Simulation summary

1. InP(1 1 0) surface, 22.9 Å film: Vashishta (force field) E_surf 0.60 J m-2; vs experiment: surface energy 0.86 J/m² ((110) face, fracture surface energy)
2. CrMoN₂ in P6₃/mmc, neutral Cr vacancy, 32-atom cell, from the pure elements: LDA (remark: doubtful: it includes the strain energy of another functional's geometry) defect formation energy 0.87 eV
3. WMoN₂ in Pmn2₁, O-for-N substitution (next to 5 Mo and 1 W), 12.5% O: PBE N(E) within ~0.4 eV of EF 0.454 states/eV per atom
4. 2H-MoSe₂, neutral Se vacancy, 24-atom cell: HSE06@PBE theoretical maximum bandgap in the neighbourhood of the Fermi energy 0.765 eV, theoretical HOMO-LUMO gap 0.765 eV; vs experiment: undoped MoSe2 (layer-type, P63/mmc): band gap 1.1 eV
5. Ge₃SiO₈ in C2/m: PBEsol lattice parameter a 8.716 angstrom, b-axis lattice constant 5.676 angstrom, unit cell dimension c 4.373 angstrom, conventional unit-cell parameter β 90.20 deg
6. Ga2AlP2As in P3m1: GFN1-xTB (tight binding) elastic stiffness coefficient c44 26.13 GPa, VRH Poisson's ratio 0.275, empirically estimated Vickers hardness 4.660 GPa
7. Hf₃Ru₃BiP₂ in P6̄: PET-OMat-S (machine-learned potential) Hill shear modulus 63.02 GPa, VRH-averaged elastic modulus E 167.2 GPa, max. Γ phonon freq. (computed cell) 349.8 cm-1, VRH Poisson's ratio 0.327, longitudinal sound speed in the polycrystalline material 4.491 km/s, polycrystalline transverse sound velocity 2.279 km/s
8. Zn₂SnGeN₄ in Pc: PBE+D3 (remark: doubtful: it includes the strain energy of another functional's geometry) E_form -0.09 eV/atom
9. NbReSi(101̄0) surface in P6̄2m, 11.9 Å film: PBE E_surf 2.56 J m-2
10. Ta₂NbW₃C₅ in P1: PET-OMAD-S (machine-learned potential) E_form -0.32 eV/atom
11. tetragonal WO3 in P4/ncc: PET-OMat-S (machine-learned potential) mean atomic volume 14.3 Å³ per atom; vs experiment: volume 13.74 Å³/atom (diffraction)
12. Fe₃NiAs₈ in P2/m: PBE crystallographic density Dx 7.325 g cm⁻³, average nearest-neighbor distance 2.355 angstrom, lattice parameter a 5.256 angstrom, b-axis lattice constant 2.979 angstrom, unit cell dimension c 11.96 angstrom, conventional unit-cell parameter β 90.01 deg
13. RuPd2NiGe2 in P-4m2, (001) surface, 6.4 Å film: LDA N(E) within ~0.2 eV of EF 1.143 states/eV per atom
14. Fe₂SSe in P4mm: rev-vdW-DF2 E_form -0.46 eV/atom
15. MgScGaO₄ in R3m: PBEsol orientationally averaged effective hole mass (harmonic average) 1.460 mₑ, Hill shear modulus 68.57 GPa, VRH-averaged elastic modulus E 181.0 GPa, elastic stiffness coefficient c11 265.8 GPa, elastic stiffness coefficient c12 136.7 GPa
16. Cs₂CuNbSe₄(1 0 0) surface in Fddd, 4.3 Å film: PBEsol work function φ 3.55 eV